First-principles data

monoclinic Pd2GeSi (P2_1, No. 4), ε_biax = +2.4% in the (001) plane
functional: GGA-PBEsol
average volume per atom: 15.0 A^3/atom

rhombohedral YAlN2 (R-3m, No. 166)
functional: GGA-PBEsol
remark: without LO-TO splitting
ω_max(Γ): 622 cm⁻¹

orthorhombic BaSrZr2O6 (Imm2, No. 44), (010) in-plane biaxial strain of -3%, no out-of-plane cell relaxation
functional: SevenNet-l3i5+D3(BJ) (machine-learned potential)
strain energy per atom: 34.31 meV atom⁻¹
half-trace of the in-plane stress tensor (compression negative): -13.43 GPa

cubic Cs4SeS4 (P-43m, No. 215)
functional: PBEsol+D3(BJ)
remark: doubtful
hole effective mass (harmonic mean over directions): 5.115 m0

trigonal barium iodide (P-3m1, No. 164)
functional: PET-OMAD-S+D3(BJ) (machine-learned potential)
average volume per atom: 45.8 A^3/atom
lab value: BaI2 (Pnma): volume 42.18 Å³/atom (diffraction)

orthorhombic tin (Imma, No. 74)
functional: WC
average volume per atom: 26.8 A^3/atom
lab value: Sn (I41/amd): volume 27.05 Å³/atom (diffraction)

monoclinic InGa2Al2As5 (Cm, No. 8)
functional: LDA
m_e*: 0.05 m0

monoclinic TaSi3C2Ge2 (Pm, No. 6)
functional: r²SCAN
density ρ: 5.781 g/cm³
mean nearest-neighbor separation: 2.052 Å
unit-cell edge length a: 5.134 Å
b: 3.270 Å
lattice constant c: 7.448 Å
interaxial angle β in the conventional cell: 93.47 deg

trigonal MgCu2S2Se (P3m1, No. 156)
functional: SevenNet-0 (machine-learned potential)
average volume per atom: 20.5 A^3/atom

KYBiTaO6 (P4mm)
functional: AM05
hole effective mass (harmonic mean over directions): 1.522 m0

cubic titanium (Fm-3m, No. 225)
functional: GGA-PBEsol
electronic density of states near the Fermi level (within about 0.2 eV): 1.647 states/eV per atom
mean Fermi speed: 3.559 10⁵ m/s
modulus of rigidity (Hill average): 37.12 GPa
aggregate Young's modulus Y (VRH): 100.5 GPa
total energy relative to the hexagonal close-packed (A3) phase: 57.68 meV atom⁻¹
Poisson's ratio (Hill): 0.354
lab value: Ti (P63/mmc): shear modulus 43.8 GPa (293 K, isotropic aggregate), Poisson's ratio 0.322 (300 K); Ti (hcp, P63/mmc): Young's modulus 120 GPa

B6N5P (R3), -2.4% biaxial strain in the (0001) plane
functional: GGA-PBEsol
hole effective mass (harmonic mean over directions): 0.757 m0
strain energy per atom: 23.12 meV atom⁻¹
half-trace of the in-plane stress tensor (compression negative): -23.41 GPa

orthorhombic SrPbCuO3 (Imm2, No. 44)
functional: GGA-PBEsol
average volume per atom: 14.5 A^3/atom

monoclinic Pt2AgCu3 (Pm, No. 6)
functional: GGA-PBE
theoretical E_g: 0.00 eV

trigonal MgZnO2 (P3m1, No. 156), P3m1 ordering, 12% unlike pairs
functional: rigid-ion Morse (force field)
average volume per atom: 11.8 A^3/atom

Hf (Im-3m)
functional: GGA-PBEsol
electronic density of states near the Fermi level (within about 0.2 eV): 1.803 states/eV per atom
mean Fermi speed: 4.015 10⁵ m/s

alpha-Bi2SeO5, ε_biax = -3% in the (100) plane
functional: HSE
theoretical minimum direct band gap: 3.990 eV

monoclinic PtNi7Ge2Si6 (Pm, No. 6), ε_biax = +1.2% in the (010) plane
functional: GGA-PBEsol
unit-cell edge length a: 5.286 Å
b: 3.335 Å
lattice constant c: 11.50 Å
density ρ: 7.534 g/cm³
mean nearest-neighbor separation: 2.304 Å
shortest Si–X distance (X in the first shell): 2.241 Å

cubic K2TaNbO6 (Fm-3m, No. 225)
functional: MACE-MPA-0+D3(BJ) (machine-learned potential)
average volume per atom: 13.0 A^3/atom

trigonal CdCu3S4 (P3m1, No. 156)
functional: PET-OMat-S (machine-learned potential)
K_0: 72 GPa

TiVO4, sheet
functional: GGA-PBE
electronic density of states near the Fermi level (within about 0.2 eV): 0.570 states/eV per atom
degree of spin polarisation around E_F: 99.92 %
maximum spin magnetic moment on a single atom: 0.924 μ_B

rhombohedral VCoNiSi3 (R3m, No. 160), +1.2% strain applied along the [0001] axis
functional: PET-OMat-S (machine-learned potential)
strain energy per atom: 1.090 meV atom⁻¹
σ (uniaxial, tension positive): 2.210 GPa

orthorhombic bismuth nickelate (Pnma, No. 62), ε_biax = +2% in the (001) plane
functional: LDA
electronic density of states near the Fermi level (within about 0.4 eV): 0.484 states/eV per atom
strain energy per atom: 5.519 meV atom⁻¹
half-trace of the in-plane stress tensor (compression negative): 4.305 GPa

orthorhombic SrMnPt (Imma, No. 74)
functional: SevenNet-0 (machine-learned potential)
remark: not the ground state; without LO-TO splitting
ω_max(Γ): 212 cm⁻¹